Computed values

Calculations on magnesium tin oxide (Mg₂SnO₃) in No. 71 with GGA-PBEsol yield a calculated band-gap energy of 0.00 eV.
Calculations on Zn₃S₂Se in No. 156 with GW (G0W0 from LDA) yield a calculated minimum direct energy gap of 2.352 eV.
Calculations on sodium lithium hydride (NaLi₂H₃) in No. 164 with HSE yield a calculated minimum direct energy gap of 4.880 eV.
Calculations on Ga4PBi2Sb in I-42m (+1.5% uniaxial strain along [001]) with GGA-PBE yield a mean atomic volume of 29.2 Å³ per atom.
Calculations on Ag₂KPS₄ in No. 121 with GGA-PBEsol yield a mean atomic volume of 21.9 Å³ per atom. Experimentally, it has a volume of 22.56 Å³/atom (diffraction).
With PET-OMAD-S (machine-learned potential), we obtain for Au3Cl2Br in I4/mmm (remark: doubtful: the cell is unstable against strain in DFT) a stiffness matrix element C11 of 60.30 GPa, a stiffness matrix element C12 of 62.97 GPa, a stiffness matrix element C13 of 72.86 GPa, a stiffness matrix element C33 of 114.2 GPa and a stiffness matrix element C44 of -2.17 GPa.
With r²SCAN, we obtain for stannite CFTS (ε_[110] = +4.5%, uniaxial) a maximum site-projected spin moment of 3.354 Bohr magnetons.
Calculations on TaAg intermetallic in No. 129 (applied [110]–[001] shear of +3%) with r²SCAN yield a mean NN distance of 2.763 Å, a shortest Ta–neighbor distance in the first coordination shell of 2.761 Å and a longest Ta bond length in the first coordination shell of 3.403 Å.